According to HSEsol, As2 In3 P1 (P63mc, hexagonal) has a theoretical E_gap of 0.58 eV. Experiment gives As2 In3 P1 (alloy, F-43m) a band gap of 0.7 eV (0 K, transmission edge and photoluminescence).

At the HSEsol level, WPt3In2 (P4/mmm) shows a theoretical E_gap of 0.00 eV.

At the r²SCAN level, B2 MnPd (remark: not the ground state) shows a theoretical E_gap of 0.00 eV. Experiment gives MnPd (P4/mmm) a band gap of 0 eV (metallic, no gap).

According to r²SCAN+D3(BJ), ordered Ga0.25Al0.75Sb (R3m, rhombohedral) has a theoretical E_gap of 0.94 eV.

According to GW (G0W0 from HSE06), B1 zinc monoxide (+1.5% axial strain in the [001] direction) (remark: doubtful: the differences between the cells may be largely numerical noise or rounding) has a theoretical E_gap of 3.08 eV. When unstrained ZnO (phase not stated) is measured, the band gap is 3.37 eV (direct, bulk, approximate).

At the PBEsol+DMFT level, C1 N1 V1 W1 (P3m1, trigonal) (+0.8% axial strain in the [11-20] direction) shows a theoretical E_gap of 0.00 eV.

At the HSE level, Al2 N4 Sn1 Zn1 (I-4, tetragonal) (fixed ZnGa2SnN4 cell) shows a theoretical E_gap of 2.76 eV.

At the WC level, Rb2AgInF6 (Fm-3m) shows a theoretical E_gap of 1.86 eV.

According to r²SCAN, Ge8 Pb1 Sn3 (P3m1, trigonal) ((11-20)-plane biaxial strain: -2.25%) has a theoretical E_gap of 0.00 eV.

At the HSE level, As2 B1 Rb3 (C2/c, monoclinic) (at 3 gigapascals) shows a theoretical E_gap of 2.35 eV.

According to HSE, Ta3ZrC4 (Pmmm) has a theoretical E_gap of 0.00 eV.

At the HSE12+SOC level, titanium monosilicide (P4/mmm, tetragonal) (fixed TiAl cell) shows a theoretical E_gap of 0.00 eV. In the lab, unstrained TiSi (Pnma) shows a band gap of 0 eV (metallic, no gap).

According to GGA-PBEsol, CdBe4S2Se3 (R3m) has a theoretical E_gap of 2.04 eV.

According to HSE, Cd1 K2 S4 Si1 (C2, monoclinic) has a theoretical E_gap of 3.83 eV.

At the DD-r²SCANH level, Mg2Zn3CdSe2Te4 (C2) shows a theoretical E_gap of 2.48 eV.

According to HSEsol, zinc metatitanate (P-1, triclinic) (+2% equibiaxial strain in (001), other strain components zero) has a theoretical E_gap of 4.88 eV. As measured, unstrained ZnTiO3 (R-3) has a band gap of 3.1 eV.

At the DD-RSH-CAM level, Cd2 S5 Se1 Zn4 (P1, triclinic) (+3% axial strain in the [001] direction) shows a theoretical E_gap of 3.13 eV.

According to r²SCAN, ScGa2AlN4 (P2/m) (on the lattice of ScIn2AlN4) has a theoretical E_gap of 1.26 eV.

According to GGA-PBEsol, Mg3BAsO3 (P63/mmc) has a theoretical E_gap of 0.79 eV.

At the DD-PBE0 level, Co1 Nb1 Pb1 (F-43m, cubic) (fixed NbIrPb cell) shows a theoretical E_gap of 0.99 eV.

At the GGA-PBEsol level, Fe2 La2 Mn1 Rh1 Si4 (C222, orthorhombic) shows a theoretical E_gap of 0.00 eV.

At the HISS+SOC level, tungsten sulfide selenide (P-6m2, hexagonal) ((2+2) SL) shows a theoretical E_gap of 0.95 eV. In experiments on WSeS (P3m1), the optical gap is 1.89 eV (film, 1 layer, 4 K, reflectance contrast and photoluminescence).

According to DD-RSH-CAM, Ba2ZnNAs (P21/m) has a theoretical E_gap of 1.49 eV.

According to TM, Pb1 Se1 Sn1 Te1 (Pmc21, orthorhombic) has a theoretical E_gap of 0.41 eV.

According to HSE, Zr4Ni4AlGaSb2 (I-4) has a theoretical E_gap of 0.77 eV.

At the HISS level, Co1 Ga1 Sr1 (P4/nmm, tetragonal) shows a theoretical E_gap of 0.00 eV.

At the MVS level, bromine(I) chloride (Cm, monoclinic) shows a theoretical E_gap of 2.40 eV.

According to r²SCANh, delafossite silver aluminium oxide (R-3m, rhombohedral) (+4.5% shear, axes [0001] and [11-20]) has a theoretical E_gap of 2.62 eV. In the lab, unstrained AgAlO2 (R-3m) shows an optical gap of 3.6 eV (powder, diffuse reflectance).

According to DSH, RbH2SI (Pmma) has a theoretical E_gap of 6.72 eV.

According to PBEsol+D3(BJ), ordered Si0.5Sn0.5 (Fmmm, orthorhombic) ((010)-plane biaxial strain: -0.8%) has a theoretical E_gap of 0.00 eV.

At the GGA-PBEsol level, SrCu2O2 (I41/amd) (+2% uniaxial strain along [001]) shows a theoretical E_gap of 1.71 eV. In the lab, unstrained SrCu2O2 (I41/amd) shows a band gap of 3.34 eV (polycrystal, spectroscopic ellipsometry).

According to DD-r²SCANH, zinc hexafluorostannate (R-3, rhombohedral) has a theoretical E_gap of 9.67 eV.